Calculated properties

According to DFT-PBEsol, Ir<sub>2</sub>PtPdSi<sub>4</sub> (Pm) has a ΔE<sub>f</sub> of -0.74 eV atom⁻¹. According to GW (G₀W₀@PBE), SnSi<sub>2</sub>O<sub>6</sub> (C2) has a computed minimum vertical band gap of 6.183 eV. According to DFT-PBE, ordered Ga<sub>0.5</sub>In<sub>1.5</sub>O<sub>3</sub> (R-3) has a compression modulus of 123 GPa. At the DFT-PBEsol level, RbSr3AsSe2 (P4/mmm) shows a ΔE<sub>f</sub> of -1.29 eV atom⁻¹. At the EAM (force field) level, Cu2Al3 (Immm) (-0.8% uniaxial strain along [100]) shows an elastic strain energy of 0.616 meV per atom and a uniaxial stress (+ tensile, − compressive) of -1.840 GPa. At the DFT-PBE level, WMn3Co4P4 (Pm) (+0.75% biaxial strain in the (100) plane) shows a net magnetic moment μ of 0.85 μB per atom. At the PW91 level, rock-salt InN (+1.6% equibiaxial strain in (001)) shows an atomic volume of 13.2 A^3/atom. In the lab, unstrained InN (P63mc) shows a volume of 15.39 Å³/atom (diffraction). According to MS2, an isolated sheet of WTe<sub>2</sub> has an E<sub>vac</sub> − E<sub>CBM</sub> of 3.60 eV. According to DFT-r2SCAN, LiBa3Ru2O9 (P63/mmc) (remark: not the ground state) has a computed bandgap of 0.00 eV. According to DFT-PBE, InBi (Fm-3m) has an electronic DOS in a window of about ±0.2 eV centered on the Fermi energy of 0.634 states/eV per atom and a mean Fermi speed of 11.06 10⁵ m/s. According to PBE+D3(BJ), ZrSnSe4 (P-3m1) has a ΔE<sub>f</sub> of -0.85 eV atom⁻¹. According to DFT-PBE, B2 CoAl (-1% equibiaxial strain in (001)) has a mass per unit volume of 6.223 g/cm3, a mean NN distance of 2.460 Å, a minimum first-shell coordination distance d<sub>min</sub> of Co of 2.460 Å, a largest Co–ligand distance in the first coordination shell of 2.460 Å and an out-of-plane strain ε<sub>⊥</sub> for the (001) orientation of 0.939 %. Experimentally, unstrained CoAl (B2, Pm-3m) has a density of 6.14 g/cm³ (from lattice parameters). At the SevenNet-l3i5 (machine-learned potential) level, ZrTi<sub>2</sub>SSe<sub>5</sub> (P3m1) (remark: doubtful: it includes the strain energy of another functional's geometry) shows a ΔE<sub>f</sub> of -1.19 eV atom⁻¹. According to PBE+U, Cr<sub>3</sub>AgO<sub>6</sub> (C2/m) has a largest on-site spin moment of 2.930 μB. According to DFT-PBEsol, Li<sub>2</sub>CuN (P3m1) (+4.5% uniaxial deformation along [11-20]) has a lattice constant a of 3.633 Å, a cell parameter along the c axis of 7.485 Å, a mass per unit volume of 3.458 g/cm3, a mean NN distance of 1.960 Å, a minimum first-shell coordination distance d<sub>min</sub> of Li of 1.886 Å and a largest Li–ligand distance in the first coordination shell of 2.521 Å. At the DFT-PBE level, CuInS<sub>2</sub> (P6<sub>3</sub>/mmc) shows a mass per unit volume of 4.267 g/cm3, a mean NN distance of 2.265 Å, a lattice constant a of 3.938 Å, a cell parameter along the c axis of 14.05 Å and a S-site bond distance averaged over the first neighbor shell of 2.134 Å. When CuInS2 (chalcopyrite, I-42d) is measured, the density is 4.75 g/cm³. According to DFT (LDA), ordered W<sub>0.5</sub>Mo<sub>0.5</sub>S<sub>2</sub> (P-6m2) has a lowest q = 0 optical phonon frequency ν<sub>opt</sub> (minus sign if imaginary) of 32.59 cm-1. At the DFT-PBE level, CoPt<sub>2</sub>Ni (Cmmm) (remark: not the ground state) shows an electronic DOS in a window of about ±0.4 eV centered on the Fermi energy of 1.491 states/eV per atom and a largest on-site spin moment of 1.920 μB. According to DFT-PBE, Li2Ca2AsSb (P4mm) has an atomic volume of 30.4 A^3/atom. At the PET-OMat-S (machine-learned potential) level, ordered Hf<sub>0.25</sub>Zr<sub>0.5</sub>Ti<sub>0.25</sub>Si (Pm) shows a lowest q = 0 optical phonon frequency ν<sub>opt</sub> (minus sign if imaginary) of 125.1 cm-1. At the MACE-MPA-0 (machine-learned potential) level, Ni<sub>2</sub>CoPtAl<sub>4</sub> (P4/mmm) shows an atomic volume of 12.5 A^3/atom. According to PET-OMat-S (machine-learned potential), InGaNSb (P3m1) has a second-order elastic constant C<sub>44</sub> of 13.75 GPa. At the B3LYP level, trigonal nickel(III) phosphate (P3121) shows a net magnetic moment μ of 0.50 μB per atom. According to DFT-PBEsol, an isolated sheet of ordered Mg<sub>0.5</sub>Cd<sub>0.5</sub>Cl<sub>2</sub> (uniaxial ΔL/L<sub>0</sub> = -2% along the in-plane direction orthogonal to a shortest lattice vector) has a lattice constant a of 6.470 Å, a lattice constant b of 7.307 Å, a mean NN distance of 2.518 Å, a distance between the outermost atomic planes of 2.871 Å, a minimum first-shell coordination distance d<sub>min</sub> of Cd of 2.606 Å and a largest Cd–ligand distance in the first coordination shell of 2.637 Å. At the DFT-PBEsol level, C<sub>3</sub>Si (P3m1) (under +1.2% shear between [0001] and [1-100]) shows a lowest q = 0 optical phonon frequency ν<sub>opt</sub> (minus sign if imaginary) of 317.6 cm-1, a relative permittivity ε<sub>r</sub> (electronic contribution, averaged over directions) of 7.332 and a long-wavelength index of refraction (isotropic average) of 2.708. According to DFT-PBE, ordered Mg<sub>0.5</sub>Zn<sub>0.5</sub>WO<sub>4</sub> (P2) (at 12 GPa) has a largest Zn–ligand distance in the first coordination shell of 2.143 Å and a dilatation ΔV/V of -7.096 %. At the DFT-r2SCAN level, ScCu<sub>3</sub>Se<sub>3</sub> (R-3) (-1.5% equibiaxial strain in (0001)) shows an out-of-plane strain ε<sub>⊥</sub> for the (0001) orientation of 0.977 %. At the WC level, Ba<sub>2</sub>TiSnO<sub>6</sub> (P4/mmm) (at 4 GPa) shows a computed minimum vertical band gap of 2.993 eV. According to GW (G₀W₀@PBE), HfS<sub>3</sub> (P2<sub>1</sub>/m) (+4.5% biaxial (001) strain at constant perpendicular cell length) has a computed minimum vertical band gap of 2.178 eV. Experimentally, HfS3 (monoclinic ZrSe3-type, P21/m) has a smallest direct gap of 2.3 eV (nanostructure, UV-vis-NIR absorption). According to DFT-HSE06, AuSbS<sub>2</sub> (C2/c) has a computed minimum vertical band gap of 2.355 eV. At the DFT-PBEsol level, half-Heusler LiInSn shows a lowest q = 0 optical phonon frequency ν<sub>opt</sub> (minus sign if imaginary) of 149.0 cm-1. At the DFT-PBEsol level, Pb<sub>2</sub>ZrRuO<sub>6</sub> (P4/mmm) shows an electronic DOS in a window of about ±0.2 eV centered on the Fermi energy of 0.383 states/eV per atom, a near-E<sub>F</sub> spin polarization of -2.22 % and a largest on-site spin moment of 0.874 μB.